First-principles data

1. In2GaAs3 (11-20) surface [P3m1], d_slab = 4.2 Å: DFT-PBEsol electron affinity (EA) 3.66 eV
2. K2PdCl4 [P4/mmm]: revPBE V/N 32.9 Å³ per atom; vs experiment: volume = 28.77 Å³/atom (diffraction)
3. AlInP2 [P-4m2]: DFT-PBEsol (remark: doubtful: it includes the strain energy of another functional's geometry) InP–AlP mixing energy (F-43m endmembers as reference) 10.66 meV atom⁻¹
4. HfZr2N3 [Immm]: MACE-MPA-0 (machine-learned potential) E_f -1.77 eV/atom
5. TiMoS4 [Cm], ultrathin sheet, 1 monolayer: PBE+D3(BJ) E_f -0.97 eV/atom
6. In4GaSb2As3 [Cm]: DFT-r2SCAN In4GaAs5–In4GaSb5 mixing energy (Imm2 endmembers as reference) 24.50 meV atom⁻¹
7. Ta3Ge5Si (001) surface [C2], d_slab = 13.4 Å: DFT-r2SCAN electronic density of states near the Fermi level (within about 0.2 eV) 0.605 states/eV per atom
8. TaNbO5 (100) surface [Pmn2_1], d_slab = 3.8 Å: DFT-PBE ionisation energy 6.56 eV
9. W2S3Se [P3m1], point defect I_S (site 3 of 3), on 1 of 12 sublattice sites: PET-OMat-S (machine-learned potential) (remark: doubtful: it includes the strain energy of another functional's geometry) substitution energy E_sub 1.92 eV
10. GaTe, neutral Ga vacancy in a sheet, 36-atom cell, Te-rich: PET-MAD-S 1.6 (machine-learned potential) formation energy E_f 1.08 eV
11. In2Al2PAs3 (010) surface [Cm], d_slab = 10.3 Å: PBE0@PBE calculated VBM–CBM gap 2.13 eV
12. Mg2SnO4 [Pbam], (100) surface, 7.8 Å film: PBE+D3 (remark: doubtful: it includes the strain energy of another functional's geometry) E_surf 1.84 J m-2
13. WMo2S6 [Cm], ultrathin sheet, 1 monolayer: DFT-PBE ionisation energy 5.77 eV
14. TiSnSe4 [P2_1/m], ultrathin sheet, 2L: PBE+D3(BJ) electron affinity (EA) 5.37 eV
15. TiSnGeSiO8 [P1]: r2SCAN+D3(BJ)-ATM (remark: doubtful) hole effective mass (harmonic mean over directions) 3.642 m_e
16. InGaAlAs3 (11-20) surface [P3m1], d_slab = 8.3 Å: DFT-PBE ionisation energy 5.08 eV
17. Pb2MgSeTe2 [I4mm], (110) surface, 12.6 Å film: DFT-r2SCAN ionisation energy 4.62 eV
18. Pb5CdTe6 [C2/m]: DFT-PBEsol (remark: doubtful: the gap is so narrow that the bands may be inverted) hole effective mass (harmonic mean over directions) 0.199 m_e
19. Zn2SSe [P3m1]: DFT-r2SCAN unit-cell edge length a 3.905 Å, c-axis length 25.58 Å
20. FeI2, ultrathin sheet, biaxially strained in-plane by +0.5%: DFT-PBE (remark: not the ground state) unit-cell edge length a 4.041 Å, z_max − z_min of the atomic positions 3.207 Å
21. Na3SbS4 [I-43m]: DFT-r2SCAN calculated lowest direct band-gap energy E_dir 2.421 eV
22. InGa2PSb2 [I-4m2], (100) surface, 4.3 Å film: DFT-PBEsol E_surf 0.44 J m-2
23. sinoite (Si2N2O), point defect V_N^{×}, 30-atom supercell: BLYP+D3(BJ) calculated largest energy gap near the Fermi level 1.645 eV, calculated highest occupied to lowest unoccupied eigenvalue gap 0.687 eV
24. BaNi2As2 [C2/m]: DFT-PBE E_f -0.64 eV/atom
25. VMoNi4 (100) surface [C2/m], d_slab = 8.4 Å: DFT-PBE electron work function 4.92 eV
26. hexagonal antiperovskite NaBa3N, point defect O_N, on 1 of 6 sublattice sites: DFT-PBEsol substitution energy E_sub -3.18 eV
27. TiAs (11-20) surface [P6_3/mmc], d_slab = 3.7 Å: DFT-PBE average nearest-neighbour interatomic distance 2.509 Å, film thickness measured between the outermost atomic centers 2.452 Å, minimum interatomic distance 2.509 Å
28. NbOSe [P6_3mc], ultrathin sheet, 2L: PBE+D3(BJ) electronic density of states near the Fermi level (within about 0.2 eV) 1.222 states/eV per atom
29. seifertite (SiO2) [Pbcn]: HSE06@PBE calculated VBM–CBM gap 7.89 eV; vs experiment: SiO2 (phase not stated): band gap = 8.8 eV
30. mackinawite (FeS) [P4/nmm]: rVV10 unit-cell edge length a 3.614 Å, c-axis length 5.024 Å; vs experiment: a = 3.684 Å (mackinawite)
31. GaInO3 (0001) surface [R-3], d_slab = 9.4 Å: MACE-MPA-0 (machine-learned potential) E_surf 1.16 J m-2
32. CsPbI2Cl [P4/mmm]: PBE+D3(BJ) V/N 45.1 Å³ per atom